Calculated properties

Task: estimate the HSE result for tetradymite-type Sb₂Te₂Se (space group R3̄m, No. 166).
Answer: calculated band gap 0.35 eV
In experiments on it, the band gap is 0.34 eV (296 K, optical transmission).